First-principles data

Mn2HgTe3 [Imm2] by r2SCAN+rVV10 (remark: not the ground state) => net magnetization 1.67 μ_B/atom
thallium lead iodide [No. 221], at the lattice parameters of CsPbI3 by PET-MAD-S 1.6 (machine-learned potential) => polycrystalline longitudinal sound velocity 2.012 km/s, transverse acoustic velocity vT in polycrystalline form 1.002 km/s, Debye temperature from elastic constants 90.19 K
rocksalt niobium carbide, at 4.5 gigapascals by LAK => volume per atom 11.3 A^3/atom [measured: NbC (Fm-3m) at ambient pressure: volume 11.16 Å³/atom (diffraction)]
Al2ScLaO6 [No. 155] by GGA-PBEsol => frequency of the lowest Γ-point optical mode (negative values denote imaginary frequencies) -203.3 cm-1, mean clamped-ion dielectric constant 4.722, mean long-wavelength refractive index 2.173, birefringence (ne − no) -0.046
TiVHf2O8 [No. 21] by r²SCAN => highest spin moment of any atom 0.830 μ_B
ordered Sn0.5Ge0.25Si0.25 [No. 156] by GGA-PBE => B0 50 GPa
MgSrO2 [No. 166], at 4 gigapascals by PET-MAD-S 1.6 (machine-learned potential) => volume per atom 12.6 A^3/atom
Sc2BeP2S [No. 187] by PET-OMat-S (machine-learned potential) => frequency of the lowest Γ-point optical mode (negative values denote imaginary frequencies) 47.37 cm-1
zinc telluride [No. 186] by SevenNet-l3i5 (machine-learned potential) => volume per atom 29.6 A^3/atom [measured: ZnTe (F-43m): volume 28.08 Å³/atom (diffraction)]
HfZrCl8 [P2], +1% biaxial strain in the (100) plane by LDA => elastic strain energy 0.527 meV/atom, mean in-plane stress σ∥ (positive = tensile) 0.331 GPa
Ni2Co2SiGe [No. 156] by LDA (VWN) => net magnetization 0.00 μ_B/atom
SnPtS4 [P3m1], +0.8% biaxial strain in the (0001) plane by PBE+D3(BJ) => out-of-plane strain normal to (0001) -0.870 %
ScKSTe [No. 160], -0.75% uniaxial deformation along [11-20] by GGA-PBE => volume per atom 27.7 A^3/atom
rutile niobium dioxide [No. 136], at 6 gigapascals by SevenNet-0 (machine-learned potential) => volume per atom 11.9 A^3/atom [measured: NbO2 (I41/a) at ambient pressure: volume 11.72 Å³/atom (diffraction)]
α-magnesium chloride [No. 166], (0001) in-plane biaxial strain of +2% by PBE+D3(BJ) => out-of-plane strain normal to (0001) -1.305 %
YKS2 [No. 166] by LDA => computed bandgap 2.15 eV [measured: YKS2 (R-3m): optical gap 4.01 eV (at room temperature, from photoluminescence excitation spectra, on an Eu-doped single crystal)]
wurtzite aluminum arsenide, (10-10) in-plane biaxial strain of -2% by SevenNet-l3i5+D3(BJ) (machine-learned potential) => elastic strain energy 7.199 meV/atom, mean in-plane stress σ∥ (positive = tensile) -2.558 GPa
Sn3Si4Ge7 [No. 160], (0001) in-plane biaxial strain of +0.5% by GGA-PBE => volume per atom 25.4 A^3/atom
VLiBr4 [No. 109] by GGA-PBE (remark: doubtful: it includes the strain energy of another functional's geometry) => E_f -1.12 eV/atom
SnZr2Ba3O9 [No. 164] by SevenNet-l3i5 (machine-learned potential) => frequency of the lowest Γ-point optical mode (negative values denote imaginary frequencies) 85.52 cm-1
GaSc2Y3N6 [No. 156] by GGA-PBE => volume per atom 12.8 A^3/atom
Sc2GaInN4 [No. 82], at 10 gigapascals by GGA-PBEsol => cell parameter a 4.690 angstrom, c 9.417 angstrom, density 5.300 g/cm^3, average nearest-neighbor distance ⟨dNN⟩ 1.985 angstrom, ⟨dNN⟩ (Sc site, 4-fold coordination) 2.047 angstrom
GeSiC2 [P3m1], +1.2% biaxial strain in the (11-20) plane by GGA-PBEsol => cell parameter a 3.172 angstrom, c 5.241 angstrom, density 4.572 g/cm^3, average nearest-neighbor distance ⟨dNN⟩ 1.922 angstrom, d_min(Ge–first shell) 1.954 angstrom, first-shell Ge bond distance (max.) 2.015 angstrom
AgNaO [No. 139], input structure in space group I-4m2 by GGA-PBE => total energy with respect to the I4/mmm structure 0.00 meV/atom
InS, sheet, on the lattice of InSe by GGA-PBE => VBM depth below vacuum 6.11 eV
wurtzite indium arsenide by HSE => computed bandgap 0.24 eV [measured: InAs (wurtzite, P63mc): band gap 0.44 eV (nanostructure, 300 K, polarized photocurrent spectroscopy)]
Hg3Sb [No. 221] by PET-OMat-S (machine-learned potential) => elastic tensor component C11 52.11 GPa, elastic tensor component C12 32.69 GPa, elastic tensor component C44 -11.02 GPa
Hf3TiTe8 [P2/m], -1.5% biaxial strain in the (001) plane by PBE+D3(BJ) => volume per atom 27.0 A^3/atom
AuMgN [No. 216] by LDA => density of states within about 0.2 eV of the Fermi energy 0.295 states/eV per atom, Fermi-surface average of vF 3.154 10⁵ m/s
CoNi3V8 [Pm-3m] by SevenNet-l3i5 (machine-learned potential) (remark: without LO-TO splitting) => maximum zone-center phonon frequency (no LO-TO splitting) 321 cm-1
Al2Ga [No. 164], +1.5% uniaxial deformation along [0001] by GGA-PBE (remark: without LO-TO splitting) => maximum zone-center phonon frequency (no LO-TO splitting) 245 cm-1
γ-Zn3P2O8 [P21/c], -1% uniaxial strain along [010] by GGA-PBEsol => cell parameter a 5.057 angstrom, lattice parameter b 8.361 angstrom, c 8.706 angstrom, density 4.015 g/cm^3, average nearest-neighbor distance ⟨dNN⟩ 1.642 angstrom, d_min(Zn–first shell) 1.939 angstrom [measured: unstrained Zn3P2O8 (monoclinic): density 4 g/cm³ (288 K)]